LiSbO3 (Pnna): calculated and measured properties

### Volume
| source | value | notes |
|---|---|---|
| AFQMC on the volume (with the RPA's size correction) | 10.81 Å³/atom | calculated |
| the RPA on the volume (on r2SCAN's orbitals) | 10.76 Å³/atom | calculated |
| HSE06 hybrid DFT | 10.8 Å³/atom | calculated |
| DFT (PBE) | 11.31 Å³/atom | calculated |
| r2SCAN+rVV10 | 10.71 Å³/atom | calculated |
| r2SCAN meta-GGA | 10.83 Å³/atom | calculated |
| experiment | 10.78 Å³/atom | diffraction |